crystal & symmetry & case & functional & remark & result & experiment \\
\hline
monoclinic cadmium metastannate & No. 12 & - & PBEsol & doubtful & harmonic average of the effective mass of holes over crystal directions 2.160 m_0 & - \\
tetragonal InLu$_{3}$N$_{4}$ & No. 139 & - & r²SCAN & - & isotropic shear modulus μ (Hill approximation) 132.6 GPa; Young's modulus (Voigt–Reuss–Hill average) 320.7 GPa; c$_{11}$ 351.6 GPa; c$_{12}$ 94.95 GPa; c$_{13}$ 106.2 GPa & - \\
WC-type molybdenum monophosphide & - & uniaxially strained by -3% along [11$\bar{2}$0] & MACE-MPA-0 (machine-learned potential) & without LO-TO splitting & ω$_{max}$(Γ) 232 1/cm & unstrained MoP (P-6m2): highest zone-centre phonon = 409 cm⁻¹ (single crystal, Raman at room temperature) \\
tetrataenite (NiFe) & - & pressure: 1.5 GPa & r²SCAN & - & a-axis length 2.509 Å; c 3.521 Å; crystal density 8.583 g/cm³; average nearest-neighbor distance 2.499 Å; average Ni-site bond length (12 nearest neighbors) 2.502 Å & NiFe (tetrataenite, P4/mmm) at ambient pressure: a = 2.533, c = 3.582 Å (X-ray diffraction), density = 8.275 g/cm³ (calculated from cell) \\
hexagonal ordered W$_{0.5}$Mo$_{0.5}$N & No. 194 & uniaxially strained by +1.5% along [0001] & r²SCAN & - & electronic DOS in a window of about ±0.2 eV centered on the Fermi energy 0.348 states/eV per atom & - \\
4H-ZnS & P63mc & +0.5% biaxial strain in the (0001) plane & HSE06@PBE & - & theoretical VBM–CBM gap 3.58 eV & unstrained ZnS (4H, P63mc): band gap = 3.85 eV \\
tetragonal ordered InSb$_{0.5}$As$_{0.5}$ & No. 115 & - & PBE & - & lowest zone-centre optic mode frequency (negative when imaginary) 43.59 1/cm & - \\
trigonal Al$_{5}$GaAs$_{6}$ & No. 156 & - & PBEsol & - & crystal density 3.955 g/cm³; average nearest-neighbor distance 2.456 Å; a-axis length 4.006 Å; c 19.77 Å; average As-site bond length (4 nearest neighbors) 2.459 Å & - \\
tetragonal ScCsRb$_{2}$F$_{6}$ & No. 87 & (110)-plane biaxial strain: +1.2% & r²SCAN & doubtful & harmonic average of the effective mass of holes over crystal directions 3.494 m_0 & - \\
tetragonal Cd$_{3}$SeTe$_{2}$ & No. 119 & uniaxially strained by -3.6% along [100] & PBE & - & theoretical VBM–CBM gap 0.29 eV & - \\
trigonal ordered InTe$_{0.25}$Se$_{0.25}$S$_{0.5}$ & No. 156 & - & SevenNet-l3i5+D3(BJ) (machine-learned potential) & - & lowest zone-centre optic mode frequency (negative when imaginary) 16.16 1/cm & - \\
Ti2N2ClBr & - & freestanding sheet & HSE06 & doubtful & valence band maximum below the vacuum level 7.27 eV & - \\
trigonal NbTiZrN$_{3}$ & No. 156 & - & PBEsol & - & a-axis length 3.096 Å; c 7.582 Å; crystal density 7.228 g/cm³; average nearest-neighbor distance 2.170 Å & - \\
1T-tin(IV) selenide & No. 164 & +1.8% shear, axes [1$\bar{1}$00] and [0001] & r2SCAN+D3(BJ) & doubtful & electron effective mass 0.33 m_0 & unstrained SnSe2 (trigonal, P-3m1): electron mass = 0.4 m_e \\
tetragonal AlBP$_{2}$ & No. 115 & - & PBEsol & - & E$_{form}$ -0.25 eV/atom & - \\
PbSi5N8 & R-3m & -1.5% biaxial strain in the (0001) plane & PBE & doubtful & elastic strain energy 9.042 meV per atom & - \\